Computed values

According to PET-OMat-S (machine-learned potential), the (10-10) surface of rhombohedral MgSiN2 (magnesium silicon nitride) [R-3m, #166] (d_slab = 5.7 Å) has a surface energy of 3.2 J/m².
According to PBE+D3(BJ), the (110) surface of zincblende gallium bismuthide (d_slab = 13.4 Å) has a work function of 4.0 eV.
According to HSE, the (11-20) surface of wurtzite aluminum nitride (d_slab = 9.4 Å) has an electron affinity of 2.5 eV. As measured, AlN (wurtzite, P63mc) has an electron affinity of 1.9 eV (298 K).
At the optB88-vdW level, the (11-20) surface of trigonal ZnMgPI [P3m1, #156] (d_slab = 6.4 Å) shows an electron affinity of 3.5 eV.
At the HSE06@PBE level, a neutral O interstitial in WMoSe4 [P-6m2] (24-atom cell) shows a calculated widest gap near the Fermi level of 1.126 eV and a calculated gap between filled and empty levels of 1.126 eV. In the lab, Mo0.5W0.5Se2 (monolayer, P63/mmc) shows an optical gap of 1.65 eV (monolayer, 12 K, photoluminescence).
At the PET-OMat-S (machine-learned potential) level, a neutral Te-on-Hg antisite (site 2 of 2) in ZnCd2Hg3S3Te3 [Cm] (36-atom cell, from the pure elements) shows a formation energy of 1.4 eV.
At the GGA-PBEsol level, neutral Al(As) (site 2 of 2) in tetragonal Al4SbAs3 [P-42m, #111] (+1.5% biaxial (001) strain, 64-atom supercell, elemental reference states) shows a formation energy of 3.2 eV.
At the GGA-PBE level, the (11-20) surface of trigonal BiSnCuAu [P3m1, #156] (d_slab = 6.7 Å) shows a surface energy of 0.6 J/m².
At the HSE06@PBE level, alpha-germanium selenide [Pnma, #62] shows a calculated band gap of 1.4 eV. As measured, it has a band gap of 1.1 eV (orthorhombic, indirect).
According to PET-MAD-S 1.6 (machine-learned potential), the (11-20) surface of hexagonal WC [P-6m2] (8.8 Å film) has a surface energy of 4.0 J/m². When WC (P-6m2) is measured, the mean surface energy is 2.8 J/m².
According to DFT-LDA, Nb2CN [Imm2] has a density of states within about 0.4 eV of the Fermi level of 0.501 states/eV per atom.
At the GGA-PBE level, the (001) surface of tetragonal GaMnGe [P4/nmm, #129] (d_slab = 5.9 Å) (remark: doubtful) shows a density of states within about 0.2 eV of the Fermi level of 0.412 states/eV per atom and a spin polarisation near the Fermi level of 20.34 %.